{"formula": "tetragonal MoSi2", "case": "+2.4% uniaxial deformation along [001]", "expt.": "unstrained MoSi2 (I4/mmm): volume = 13.42 Å³/atom (diffraction)", "xc": "GGA-PBEsol", "volume [Å³ per atom]": 13.5}
{"formula": "6H-ZnS", "expt.": "a = 3.821, c = 18.73 Å (6H), density = 4.099 g/cm³ (6H)", "xc": "GGA-PBE", "lattice constant a [Å]": 3.849, "lattice constant c [Å]": 18.88, "density [g/cm³]": 4.007, "mean distance to the nearest neighbour [Å]": 2.358}
{"formula": "Zn6SeTe5", "sg": "P-3m1", "xc": "PET-MAD-S 1.6 (machine-learned potential)", "volume [Å³ per atom]": 22.7}
{"formula": "NbHfPb2O6", "sg": "P4/mmm", "case": "-3% uniaxial deformation along [100]", "xc": "LDA", "lattice constant c [Å]": 8.159, "density [g/cm³]": 9.965, "mean distance to the nearest neighbour [Å]": 2.156, "shortest distance from Hf to its first shell of neighbours [Å]": 1.961, "longest distance from Hf to its first shell of neighbours [Å]": 2.069, "mean transverse strain [%]": 0.718}
{"formula": "In2TeS", "sg": "Fmmm", "xc": "PET-MAD-S 1.6 (machine-learned potential)", "lowest optical phonon at the zone centre (negative if imaginary) [cm⁻¹]": -44.64}
{"formula": "WVTi3C5", "sg": "R3m", "xc": "GFN1-xTB (tight binding)", "remark": "without LO-TO splitting", "top optical phonon [cm⁻¹]": 646}
{"formula": "double perovskite InAgCs2F6", "sg": "Fm-3m", "case": "uniaxially strained by +3% along [001], zero transverse strain", "xc": "HSE06@PBE", "calculated band gap [eV]": 4.02}
{"formula": "ordered Hf0.75Ti0.25O2", "sg": "I-42m", "xc": "CHGNet 0.3.0 (machine-learned potential)", "volume [Å³ per atom]": 11.1}
{"formula": "SnTi2Pb3O9", "sg": "P4mm", "case": "-2% equibiaxial strain in (100)", "xc": "GGA-PBEsol", "calculated smallest direct gap [eV]": 1.903}
{"formula": "GaAl3N4", "sg": "Pm", "case": "-2% biaxial strain in the (010) plane", "xc": "GGA-PBEsol", "longest distance from N to its first shell of neighbours [Å]": 1.937, "strain normal to the (010) plane [%]": 1.434}
{"formula": "Si3GeSn2", "sg": "I-4m2", "xc": "GGA-PBEsol", "remark": "without LO-TO splitting", "top optical phonon [cm⁻¹]": 367}
{"formula": "ordered AlP0.8As0.2", "sg": "I-4", "xc": "GFN1-xTB (tight binding)", "bulk modulus [GPa]": 70}
{"formula": "BaSiN2", "sg": "Cmce", "case": "uniaxially strained by +2% along [010], zero transverse strain", "xc": "GGA-PBE", "energy relative to the unstrained cell [meV/atom]": 1.998, "uniaxial stress, positive in tension [GPa]": 2.071}
{"formula": "ZrHfGe2O8", "sg": "I-4m2", "xc": "GGA-PBE", "energy of formation [eV per atom]": -2.51}
{"formula": "B2 PdAl", "sg": "Pm-3m", "xc": "GGA-PBEsol", "density of states within about 0.2 eV of the Fermi level [states/eV per atom]": 0.321, "mean Fermi velocity [10⁵ m/s]": 10.30, "shear modulus (Hill average) [GPa]": 54.32, "Young's modulus (Hill average) [GPa]": 147.2, "elastic constant C11 [GPa]": 202.3, "elastic constant C12 [GPa]": 151.9}
{"formula": "Li2GeO3", "sg": "Cmc21", "case": "+0.5% biaxial strain in the (010) plane", "expt.": "unstrained Li2GeO3 (Cmc21): volume = 10.66 Å³/atom (diffraction)", "xc": "r²SCAN", "volume [Å³ per atom]": 10.6}
{"formula": "Ni2Pb2OF6", "sg": "Fd-3m", "xc": "PBE+U", "lattice constant a [Å]": 10.89}
{"formula": "BiPtRhNa", "sg": "F-43m", "xc": "MACE-MPA-0 (machine-learned potential)", "energy of formation [eV per atom]": -0.06}
{"formula": "Zn2MgO3", "sg": "C2", "case": "C2 configuration, 56% heteroatomic pairs", "xc": "GGA-PBE", "energy of formation [eV per atom]": -1.84}
{"formula": "Ge2PbC3", "sg": "P3m1", "case": "-1.5% uniaxial strain along [0001]", "xc": "r²SCAN", "volume [Å³ per atom]": 14.3}
{"formula": "wurtzite GaAs", "sg": "P63mc", "expt.": "GaAs (F-43m): band gap = 1.42 eV (300 K, bulk)", "xc": "GGA-PBE", "calculated smallest direct gap [eV]": 0.156}
{"formula": "Ag6GeWS8", "sg": "Pm", "xc": "r²SCAN+rVV10", "remark": "doubtful", "hole mass (harmonic mean over directions) [m_e]": 0.780}
{"formula": "AlCl3", "case": "ultrathin sheet, ε_biax = +1% in plane", "xc": "r²SCAN", "electron affinity [eV]": 1.98}
{"formula": "NbBiCl", "sg": "P3m1", "xc": "vdW-DF2", "density of states within about 0.2 eV of the Fermi level [states/eV per atom]": 0.736, "mean Fermi velocity [10⁵ m/s]": 3.550}
{"formula": "Mn2NaK3F8", "sg": "P-3m1", "xc": "PBE+U", "largest spin moment on one atom [μB]": 4.610}
{"formula": "AlYO3", "sg": "R32", "case": "-2% uniaxial deformation along [0001]", "expt.": "unstrained AlYO3 (Pnma): static permittivity = 15.7 (at microwave frequency)", "xc": "GGA-PBEsol", "static permittivity": 18.4}
{"formula": "NiMnNa2O4", "sg": "I-4m2", "case": "-2.4% biaxial strain parallel to (100), zero out-of-plane strain", "xc": "GGA-PBEsol", "density of states within about 0.2 eV of the Fermi level [states/eV per atom]": 0.248, "spin polarisation near the Fermi level [%]": 23.26, "largest spin moment on one atom [μB]": 3.239, "energy relative to the unstrained cell [meV/atom]": 11.99, "mean in-plane stress, positive in tension [GPa]": -8.330}
{"formula": "rocksalt PbTe", "expt.": "longitudinal speed of sound = 2910 m/s (rock-salt, ultrasonic), transverse speed of sound = 1610 m/s, or 1.61 km/s (rock-salt, ultrasonic), Debye temperature = 135.2 K (rocksalt, overall value, powder X-ray diffraction)", "xc": "r²SCAN", "longitudinal speed of sound in a polycrystal [km/s]": 3.111, "transverse speed of sound in a polycrystal [km/s]": 1.817, "elastic Debye temperature [K]": 183.5}
{"formula": "SnTe", "sg": "R3m", "expt.": "SnTe (rock-salt, Fm-3m): band gap = 0.3 eV (0 K, direct)", "xc": "GGA-PBE", "remark": "doubtful: the gap is so narrow that the bands may be crossed or inverted", "calculated band gap [eV]": 0.03}
{"formula": "Sn2Cu5Ag", "sg": "Pm", "xc": "LDA", "remark": "doubtful", "density of states within about 0.2 eV of the Fermi level [states/eV per atom]": 0.278}
{"formula": "ordered W0.5Mo0.5Te2", "sg": "P-6m2", "case": "uniaxially strained by +1.6% along [1-100], zero transverse strain", "xc": "PBE0@PBE", "calculated smallest direct gap [eV]": 1.946}
{"formula": "GaInSSe", "case": "ultrathin sheet", "xc": "HSE06@PBE", "calculated band gap [eV]": 2.81}